{"formula": "HfO₅Y₂", "sg": "Cmcm", "case": "under biaxial strain of +2.4% in the (001) plane", "xc": "PET-OMat-S (machine-learned potential)", "volume [Å³ per atom]": 16}
{"formula": "silver aluminum sulfide", "sg": "P4₂/m", "xc": "WC", "remark": "doubtful: it relaxed to a cell whose proportions differ from the given one's by over 8%", "elastic constant C13 [GPa]": 7.54, "elastic constant C33 [GPa]": 67.97, "elastic constant C44 [GPa]": 2.15, "Poisson's ratio (Hill average)": 0.344, "longitudinal speed of sound in a polycrystal [km/s]": 2.823, "transverse speed of sound in a polycrystal [km/s]": 1.377}
{"formula": "PtSnTe₄", "sg": "Imma", "xc": "GGA-PBEsol", "energy of formation [eV per atom]": -0.2}
{"formula": "NiAs-type barium oxide", "sg": "P6₃/mmc", "case": "under biaxial strain of -2.4% in the (11-20) plane", "experimental value": "unstrained BaO (rock-salt, Fm-3m): refractive index = 1.98 (at 589 nm)", "xc": "TASK", "onset of strong absorption (10 per μm) [eV]": 5.245, "reflectance at 589 nm [%]": 10.31, "refractive index at 589 nm": 1.946, "extinction coefficient at 589 nm": 0.000, "refractive index at 193 nm": 2.347, "extinction coefficient at 193 nm": 0.599}
{"formula": "barium titanium selenide", "sg": "P3m1", "experimental value": "BaTiSe3 (P31c): band gap = 0.2 eV (lowest absorption edge in polarised infrared transmission)", "xc": "HSE06", "calculated smallest direct gap [eV]": 1.288}
{"formula": "AlFe₃Pt₁₂", "sg": "P4/mmm", "xc": "HSE06", "density of states within about 0.4 eV of the Fermi level [states/eV per atom]": 0.419, "spin polarisation near the Fermi level [%]": -4.67, "largest spin moment on one atom [μB]": 3.900}
{"formula": "N₄NbO₂Sc₂Ta", "sg": "Pm", "xc": "B3LYP", "calculated smallest direct gap [eV]": 3.938}
{"formula": "IrMo₄", "sg": "I4/m", "xc": "GGA-PBEsol", "density of states within about 0.2 eV of the Fermi level [states/eV per atom]": 1.108, "shear modulus (Hill average) [GPa]": 84.52, "Young's modulus (Hill average) [GPa]": 231.2, "elastic constant C11 [GPa]": 429.0, "elastic constant C12 [GPa]": 187.4, "elastic constant C13 [GPa]": 265.6}
{"formula": "C₃In₃Sc", "sg": "P6₃/mmc", "xc": "PET-OMat-S (machine-learned potential)", "shear modulus (Hill average) [GPa]": 62.05, "Young's modulus (Hill average) [GPa]": 155.9, "elastic constant C11 [GPa]": 225.4, "elastic constant C12 [GPa]": 98.92, "elastic constant C13 [GPa]": 47.01, "elastic constant C33 [GPa]": 155.2}
{"formula": "rubidium calcium hydride", "sg": "Pm-3m", "case": "under biaxial strain of +0.8% in the (001) plane", "xc": "PBEsol+D3(BJ)", "energy relative to the unstrained cell [meV/atom]": 0.474, "mean in-plane stress, positive in tension [GPa]": 0.542}
{"formula": "BaPtHgGa2", "sg": "I-4m2", "xc": "r²SCAN", "energy of formation [eV per atom]": -0.6}
{"formula": "C₆H₄S₄", "sg": "P2₁/c", "case": "at p = 4.5 GPa", "xc": "r²SCAN+rVV10", "calculated smallest direct gap [eV]": 0.983}